ZrTiO4 (space group I-4m2)
functional: DFT (LDA)
computed direct band gap: 2.567 eV
experimental value: ZrTiO4 (alloy, Pbcn): band gap = 3.65 eV (diffuse reflectance at room temperature)

zinc-blende SiC, ε_biax = +3% in the (110) plane, all other strains zero
functional: PBEsol0
computed band gap: 2.8 eV
experimental value: unstrained SiC (zincblende, F-43m): band gap = 2.42 eV (300 K, indirect)

Ti2TaAlC2 (space group P63/mmc), -3.6% biaxial strain in the (0001) plane
functional: DFT-PBE
DOS near EF (about ±0.4 eV): 0.352 states/eV per atom

Li2TlAl (space group Fm-3m)
functional: vdW-DF2
wavenumber of the lowest-lying optical phonon at the Brillouin zone centre (negative if imaginary): 106.1 cm⁻¹

CsSnBr2I (space group Amm2), uniaxial strain ε = +2% along [001]
functional: DFT-PBEsol
unit-cell edge length a: 6.178 Å
unit-cell edge length b: 8.035 Å
length of lattice vector c: 8.298 Å
mass per unit volume: 4.340 g/cm³
nearest-neighbor distance averaged over all atoms: 3.154 Å
shortest Cs–neighbor distance in the first coordination shell: 4.017 Å

ScHf5 (space group P-62m), at 1 GPa
functional: DFT-PBE
mean atomic volume: 22 Å3/atom

Li5SbO5 (space group C2/m), -1.5% uniaxial strain along [001]
functional: DFT-PBEsol
maximum first-shell Li–neighbour separation r_max: 2.221 Å
average transverse strain: 0.228 %

Cu2Mn2AsBi (space group P4mm)
functional: DFT-PBE
DOS near EF (about ±0.2 eV): 0.560 states/eV per atom
spin polarisation near the Fermi level: -35.32 %
largest single-site spin moment (m_max): 3.657 μB

AlGa3N2P2 (space group P3m1)
functional: DFT-PBEsol
unit-cell edge length a: 3.501 Å
length of lattice vector c: 11.66 Å
mass per unit volume: 4.375 g/cm³
nearest-neighbor distance averaged over all atoms: 2.049 Å
shortest Ga–neighbor distance in the first coordination shell: 1.949 Å
maximum first-shell Ga–neighbour separation r_max: 2.352 Å

Al3As2Sb (space group I-4m2), uniaxial strain ε = +0.75% along [001]
functional: PBE+D3(BJ)
hole conductivity effective mass (directional harmonic mean): 0.211 m_e

NbAlP2 (space group P3m1), under 12 GPa pressure
functional: DFT-PBEsol
mean atomic volume: 16 Å3/atom

GeSi3 (space group P3m1), (10-10) plane strained biaxially by +1%
functional: GFN1-xTB (tight binding)
wavenumber of the lowest-lying optical phonon at the Brillouin zone centre (negative if imaginary): 79.40 cm⁻¹

rock-salt AlN
functional: DFT (LDA)
relative energy vs. the wurtzite polymorph: 108.7 meV/atom

CsTaS3 (space group P6_3mc), (0001) plane strained biaxially by -2%
functional: PET-OMat-S (machine-learned potential)
mean atomic volume: 29 Å3/atom

Zn2SeTe (space group P-4m2)
functional: HSEsol
computed direct band gap: 1.866 eV
experimental value: ZnSe0.5Te0.5 (alloy, F-43m): band gap = 2.3 eV

SnGe7Si4 (space group Cm)
functional: DFT (LDA)
mean atomic volume: 22 Å3/atom